Experimentally, WS2 (R3m) has an ionisation energy of 5.74 eV (film, 1 layer). At the PBE+D3(BJ) level, a sheet of 3R-WS2 in No. 160 (4L) (remark: doubtful) shows an ionization potential of 4.9 eV. According to GGA-PBE, a (110)-oriented W2Mo5 surface in No. 12 (t_film = 4.3 Å) has a surface energy of 3.0 J/m². At the r²SCAN level, a neutral scandium-site vacancy (site 2 of 2) in Sc3Al2N5 in No. 12 (cell size N_atoms = 30) (remark: doubtful: the moment doesn't fit the electron count, so bands are partly filled on this k-mesh) shows a computed widest gap near the Fermi level of 1.115 eV and a computed gap between filled and empty levels of 0.000 eV. As measured, Li (Fm-3m) has a volume of 21.35 Å³/atom (diffraction). At the GGA-PBEsol level, Li in Fm-3m shows a volume of 20 Å³ per atom. According to r²SCAN, a cadmium-for-aluminum substitution in LiAlSi in No. 129 (Cd doping level: 25%) has a density of states within about 0.4 eV of the Fermi level of 0.200 states/eV per atom. According to GGA-PBEsol, Hf3ZrCN in Amm2 has a lattice constant a of 3.287 Å, a lattice constant b of 7.533 Å, a lattice constant c of 7.585 Å, a density of 11.54 g/cm³, a mean distance to the nearest neighbour of 2.234 Å and a shortest distance between two atoms of 2.223 Å. According to GGA-PBE, a (010)-oriented monoclinic Ga2Se3 surface (t_film = 17.5 Å) has an electron affinity of 4.0 eV. At the GGA-PBE level, a neutral nickel-site vacancy in CoNiSi4 in No. 166 (24-atom host supercell, chemical potentials taken from the elemental phases) (remark: doubtful: it includes the strain energy of another functional's geometry) shows a formation energy of 2.5 eV. At the GGA-PBEsol level, Sn2GeSi in No. 156 shows a lattice constant a of 4.253 Å and a lattice constant c of 14.13 Å. According to PBE+D3(BJ), a sheet of Sb6STe8 in No. 12 (2L) has a mean distance to the nearest neighbour of 2.981 Å, a height between the outermost atoms of 17.33 Å and a mean spacing of the layers of 9.967 Å. As measured, the (100) surface of Ga2O3 (C2/m) has an electron affinity of 4 eV (single crystal, (100) face, photoemission spectroscopy). According to HSE06@PBE, the (100) surface of beta-Ga2O3 in C2/m (11.9 Å film) has an electron affinity of 4.4 eV. According to r²SCAN, the (110) surface of Rb2ClI in P4/mmm (5.8 Å film) has an electron affinity of 1.1 eV. According to GGA-PBEsol, BAlAs2 in No. 156 (remark: doubtful: the gap is so narrow that the bands may be crossed or inverted) has a computed band gap of 0.1 eV. According to GGA-PBEsol, IrCu2Al3 in No. 65 has a bulk modulus of 168 GPa. At the GGA-PBE level, an indium-for-zinc substitution (site 2 of 3) in MgZn5O6 in No. 146 (sublattice concentration 1/10) shows a lattice constant a of 5.761 Å, a lattice constant c of 16.03 Å, a mean distance from the doped site to its 4 nearest neighbours of 2.131 Å and a change in volume per atom of 3.519 %. According to MACE-MPA-0 (machine-learned potential), HfMoAs4 in No. 8 has a volume of 18 Å³ per atom.